Computed values

mBEEF gives ZrWSe₃Te (space group P3m1, trigonal) (remark: doubtful: it includes the strain energy of another functional's geometry) a formation energy of -0.66 eV/atom.

HSE06+D3(BJ) gives RbTaOI₂Br₂ (space group C2, monoclinic) (remark: doubtful) a hole effective mass m_h* harmonically averaged over directions of 0.703 m_e.

r2SCAN predicts that Nb3Pd (space group Pm-3n) (remark: without LO-TO splitting) has a highest phonon wavenumber at q = 0 (without LO–TO splitting) of 244 cm⁻¹.

r2SCAN predicts that CsSnS3 (space group P-1) has a static relative permittivity of 8.5.

AM05 gives CsCuO (space group Cmcm) a computed minimum direct energy gap of 1.270 eV.

r2SCAN-L predicts that MoWO4 (space group P-421m) has a N(E) within ~0.4 eV of E_F of 0.272 states/eV per atom.

PET-OMAD-S (machine-learned potential) gives titanium diselenide (TiSe₂) (space group Pbcn, orthorhombic) a frequency of the lowest Γ-point optical mode (negative values denote imaginary frequencies) of 65.42 cm⁻¹.

LDA predicts that Sr₆SnGeNF (space group F4̄3m, cubic) has a formation energy of -1.26 eV/atom.

MVS gives CdGaAsSe (space group R3m, rhombohedral) a CBM effective mass of 0.11 m_e.

HSE06 gives LiCd2GaS4 (space group I-42m) (-1.5% biaxial strain in the (001) plane) an a of 5.667 angstrom, a c lattice constant of 11.23 angstrom, a theoretical density of 3.956 g cm⁻³, an average nearest-neighbor distance ⟨d_NN⟩ of 2.370 angstrom, a longest S–neighbour distance in the first coordination sphere of 2.530 angstrom and a strain along the (001) plane normal of 1.931 %.

rVV10 predicts that β-gallium selenide (uniaxially strained by +0.75% along [11̄00]) has a cell volume per atom of 25.9 A^3/atom. Experimentally, unstrained GaSe (P63/mmc) has a volume of 24.13 Å³/atom (diffraction).

SG4 gives Zr₂RuRh (space group Fm3̄m, cubic) a formation energy of -0.67 eV/atom.